Simulation summary

With r2SCAN, we obtain for rock-salt cadmium monoxide a vL (polycrystal) of 5.204 km/s, a transverse acoustic velocity vT in polycrystalline form of 2.538 km/s and a Debye temperature (elastic) of 359.4 K. In experiments on CdO (Fm-3m), the Debye temperature is 415 K (cubic). Calculations on H3PO4 (orthophosphoric acid) in Cm, No. 8 (at 4 GPa) with r2SCAN+D3(BJ) yield a cell volume per atom of 7.7 Å³/atom. Measurements on H3PO4 (P212121) at ambient pressure find a volume of 8.30 Å³/atom (295 K, diffraction). Calculations on CsKLaBiS4 in P2/m, No. 10 (at the lattice parameters of CsKLaBiSe4) with r2SCAN yield a theoretical minimum direct band gap of 2.285 eV. Calculations on Hg2Pt2Ga in C2/c with vdW-DF2 (remark: doubtful: it includes the strain energy of another functional's geometry) yield a formation energy of 0.07 eV per atom. Calculations on HfMo3C2N2 in C2/m, No. 12 with HSE06 yield a cell volume per atom of 10.6 Å³/atom. Calculations on Ca2MgRh2 intermetallic in Immm, No. 71 with PET-OMat-S (machine-learned potential) yield a bulk modulus B0 of 62 GPa. With r2SCAN, we obtain for CsYCdSe3 (cesium yttrium cadmium selenide) in Cmcm, No. 63 a theoretical minimum direct band gap of 2.696 eV. As measured, CsYCdSe3 (Cmcm) has an optical gap of 2.54 eV (for light along the 11.1 Å axis, at an unstated temperature, by optical absorption, on a single crystal). With rev-vdW-DF2, we obtain for CuTe in P4/nmm an average DOS within approximately ±0.2 eV of the Fermi level of 0.569 states/eV per atom and an average band velocity magnitude at EF of 5.438 10⁵ m/s. With r2SCAN0, we obtain for HfSn3S6Se2 in P3m1 an E_onset (α = 10 μm⁻¹) of 3.634 eV, an optical reflectance for 589 nm light of 21.43 %, a refractive index n (λ = 589 nm) of 2.724, a k (589 nm) of 0.000, a refractive index n (λ = 193 nm) of 2.820 and a k (193 nm) of 1.448. Calculations on Ti4AuAsP2 in P-6m2 with MACE-MPA-0 (machine-learned potential) yield an elastic stiffness coefficient c44 of 75.65 GPa, a νH of 0.298, a vL (polycrystal) of 5.160 km/s, a transverse acoustic velocity vT in polycrystalline form of 2.766 km/s and a Debye temperature (elastic) of 359.3 K. Calculations on MnPt2Sb (manganese platinum antimonide) in I4/mmm, No. 139 (at the lattice parameters of MnRh2Sb) with PBEsol yield an average nearest-neighbor distance of 2.710 Å and an average Pt-site bond length (12 nearest neighbors) of 2.769 Å. With r2SCAN+rVV10, we obtain for H4CuO2Cl2 in Pmna (at 5 GPa) (remark: doubtful) a harmonic average of the effective mass of holes over crystal directions of 3.145 m₀. Calculations on ScPt2Si2 (scandium platinum silicide) in I4/mmm, No. 139 with MACE-MPA-0 (machine-learned potential) yield a G_Hill of 23.77 GPa, an aggregate Young's modulus Y (VRH) of 67.92 GPa, an elastic stiffness coefficient c11 of 178.4 GPa, an elastic stiffness coefficient c12 of 122.5 GPa, an elastic stiffness coefficient c13 of 154.8 GPa and an elastic stiffness coefficient c33 of 284.1 GPa. With HSE06, we obtain for SrAuGe3 (strontium gold germanide) in I4mm, No. 107 a cell volume per atom of 21.7 Å³/atom. With HSE06@PBE, we obtain for GaAl3P4 (gallium aluminum phosphide) in P-43m, No. 215 a theoretical bandgap energy of 2.31 eV. With PBEsol, we obtain for Sc3Ni2Cu intermetallic in P-3m1, No. 164 (under biaxial strain of -0.8% in the (0001) plane) a cell volume per atom of 15.5 Å³/atom. With PET-OMat-S (machine-learned potential), we obtain for La3YAu4Si4 (lanthanum yttrium gold silicide) in C2/m, No. 12 a G_Hill of 38.86 GPa, an aggregate Young's modulus Y (VRH) of 101.4 GPa, a νH of 0.305, a vL (polycrystal) of 4.029 km/s, a transverse acoustic velocity vT in polycrystalline form of 2.135 km/s and a Debye temperature (elastic) of 250.5 K. With SG4, we obtain for Ag2ZnSiS2Te2 in Cm, No. 8 (remark: doubtful: it includes the strain energy of another functional's geometry) a formation energy of -0.21 eV per atom. Calculations on MnFeCo3Ni3 intermetallic in Cccm, No. 66 with PBEsol yield an average DOS within approximately ±0.4 eV of the Fermi level of 1.249 states/eV per atom, a spin polarisation near the Fermi level of -4.10 % and a largest local magnetic moment (spin contribution) of 2.640 μB. With PET-OMat-S (machine-learned potential), we obtain for GaIn5As3Sb3 in Pmm2, No. 25 (uniaxial [100] strain of +3.6%) a strain energy of 7.261 meV atom⁻¹ and a σ (uniaxial, tension positive) of 2.019 GPa. With r2SCAN, we obtain for UPd2Ga2 in I4/mmm (remark: doubtful) a maximum zone-centre phonon frequency ω_max of the modelled cell of 219.9 cm⁻¹. Calculations on MgHg2ZnTe4 (magnesium mercury zinc telluride) in I-4, No. 82 with MACE-MPA-0 (machine-learned potential) yield an elastic stiffness coefficient c44 of 21.38 GPa, a νH of 0.319, a vL (polycrystal) of 3.076 km/s, a transverse acoustic velocity vT in polycrystalline form of 1.585 km/s and a Debye temperature (elastic) of 162.2 K. Calculations on Pb4Hf3O10 (lead hafnium oxide) in I4/mmm, No. 139 with mBJ yield a harmonic average of the effective mass of holes over crystal directions of 0.710 m₀. With LDA, we obtain for CGa4Cl6O in R3m, No. 160 a formation energy of -0.87 eV per atom.